{"compound": "BiMnO2F2", "space_group": "C2/c", "method": "r2SCAN+rVV10", "remark": "the magnetic order is undecided", "site magnetic moment (max.) [μB]": 3.24, "magnetic polarization J [T]": 0.00, "energy of the lowest non-ferromagnetic order relative to the ferromagnetic state [meV per magnetic atom]": 0.0}
{"compound": "Au₂Th", "space_group": "P6/mmm", "method": "r²SCAN", "formation energy from the elements [eV/atom]": -0.78}
{"compound": "Ba4Bi2Te", "space_group": "I4/mmm", "method": "r²SCAN", "mean atomic volume [Å³ per atom]": 52.5}
{"compound": "F₇Mo₂Rb", "space_group": "Fm-3m", "system": "element: Mo", "method": "r2SCAN+U+V", "average U value from linear response theory with r²SCAN [eV]": 4.12, "average metal–ligand intersite Hubbard V from linear response (r2SCAN) [eV]": 1.38}
{"compound": "LiU2O6", "space_group": "R3", "method": "r2SCAN+U", "remark": "the magnetic order is undecided", "net magnetic moment μ [μ_B/atom]": 0.11}
{"compound": "GeHgNa₂Se₄", "space_group": "I-4", "method": "r2SCAN+rVV10", "mean atomic volume [Å³ per atom]": 28.0}
{"compound": "Na3Sn2NbN4", "space_group": "P63/mmc", "method": "r²SCAN", "crystal density [g cm⁻³]": 5.06, "cohesive energy of the solid [eV/atom]": 3.99}
{"compound": "BeMnTi", "space_group": "Cmcm", "method": "r2SCAN+rVV10", "site magnetic moment (max.) [μB]": 2.64, "magnetic polarization J [T]": 0.00, "absolute spin polarisation at the Fermi level [%]": 0.0, "energy of the lowest non-ferromagnetic order relative to the ferromagnetic state [meV per magnetic atom]": -18}
{"compound": "HfTe₄Th", "space_group": "P2/m", "method": "r2SCAN+rVV10", "theoretical direct band gap [eV]": 0.83}
{"compound": "LiO₄RuTi", "space_group": "Imm2", "method": "r²SCAN", "net magnetic moment μ [μ_B/atom]": 0.00}
{"compound": "Mg3BN3", "space_group": "P63/mmc", "measured": "volume = 12.46 Å³/atom (diffraction)", "method": "r2SCANh", "mean atomic volume [Å³ per atom]": 12.3}
{"compound": "Al₂BFe₂La", "space_group": "P4/mmm", "method": "GGA-PBE", "shear modulus [GPa]": 92, "elastic modulus (E) [GPa]": 221}
{"compound": "Ba2Pb", "space_group": "Pnma", "method": "r2SCAN+rVV10", "compression modulus [GPa]": 21}
{"compound": "Cs₃Er₂Sb₃", "space_group": "Cmcm", "method": "HSE", "remark": "4f levels left out", "theoretical bandgap [eV]": 1.17}
{"compound": "F₆MnSi", "space_group": "Fm-3m", "method": "r²SCAN", "decomposition energy (negative if stable) [meV atom⁻¹]": 15}
{"compound": "Co₂Ga₅V", "space_group": "P4₂/m", "method": "r²SCAN", "maximum spin polarization of the current over all directions [%]": 41, "maximum altermagnetic splitting ΔE_max [eV]": 0.61, "average AM spin splitting [eV]": 0.091, "energy by which the lowest altermagnetic ordering is favored over its best non-AM competitor [meV per magnetic atom]": 18.4}
{"compound": "Na3La2(BO3)3", "space_group": "Amm2", "method": "HSE", "theoretical bandgap [eV]": 5.49}
{"compound": "Zr9O", "space_group": "C2/m", "method": "r²SCAN", "net magnetic moment μ [μ_B/atom]": 0.00}
{"compound": "IrSiTe₃", "space_group": "R-3", "method": "r2SCAN+rVV10", "net magnetic moment μ [μ_B/atom]": 0.00}
{"compound": "Co₂Ga₂La", "space_group": "I4/mmm", "method": "r²SCAN", "site magnetic moment (max.) [μB]": 1.35, "magnetic polarization J [T]": 0.00, "absolute spin polarisation at the Fermi level [%]": 0.0, "energy of the lowest non-ferromagnetic order relative to the ferromagnetic state [meV per magnetic atom]": -77}
{"compound": "BiClK₂O₂", "space_group": "P2/c", "method": "HSE06+D3", "formation energy from the elements [eV/atom]": -1.62}
{"compound": "A15 IrV₃", "space_group": "Pm-3n", "method": "GGA-PBE", "crystal density [g cm⁻³]": 10.48, "decomposition energy (negative if stable) [meV atom⁻¹]": -237, "cohesive energy of the solid [eV/atom]": 6.37, "Fermi-level density of states [per eV per atom]": 0.58}
{"compound": "NaMnO2", "space_group": "I41/amd", "method": "r2SCAN+U", "net magnetic moment μ [μ_B/atom]": 0.00}
{"compound": "monoclinic NiP₂", "space_group": "C2/c", "method": "HSE06 with spin-orbit coupling", "energy gap E_g from HSE06 with spin-orbit interaction [eV]": 1.10, "signed inversion gap at the HSE06 level (positive if normal, negative if inverted) [eV]": 1.69}
{"compound": "O₄RaSnSr", "space_group": "C2/m", "method": "r²SCAN", "mean atomic volume [Å³ per atom]": 16.2}
{"compound": "NaLi2AsO4", "space_group": "I-42m", "method": "r²SCAN", "theoretical bandgap [eV]": 4.99}
{"compound": "Gd₂Pt₂Zr", "space_group": "R-3", "method": "r²SCAN", "remark": "the magnetic order is undecided", "site magnetic moment (max.) [μB]": 7.14, "magnetic polarization J [T]": 0.00, "absolute spin polarisation at the Fermi level [%]": 0.0, "energy of the lowest non-ferromagnetic order relative to the ferromagnetic state [meV per magnetic atom]": 0.0}
{"compound": "CsIF", "space_group": "I4/mmm", "method": "r2SCAN+rVV10", "crystal density [g cm⁻³]": 4.66, "decomposition energy (negative if stable) [meV atom⁻¹]": 6, "cohesive energy of the solid [eV/atom]": 3.01}
{"compound": "OV", "space_group": "R3m", "method": "r2SCAN+U", "magnetic polarization J [T]": 0.00, "energy of the lowest non-ferromagnetic order relative to the ferromagnetic state [meV per magnetic atom]": -389}
{"compound": "CsCrF4", "space_group": "P-62m", "method": "r2SCAN+rVV10", "formation energy from the elements [eV/atom]": -3.19}
{"compound": "ferruccite (BF₄Na)", "space_group": "Cmcm", "method": "DD-r2SCANH", "theoretical bandgap [eV]": 15.48}
{"compound": "Co₃Fe", "space_group": "Pm-3m", "method": "r²SCAN", "site magnetic moment (max.) [μB]": 2.92, "magnetic polarization J [T]": 2.15, "absolute spin polarisation at the Fermi level [%]": 54, "energy of the lowest non-ferromagnetic order relative to the ferromagnetic state [meV per magnetic atom]": 195}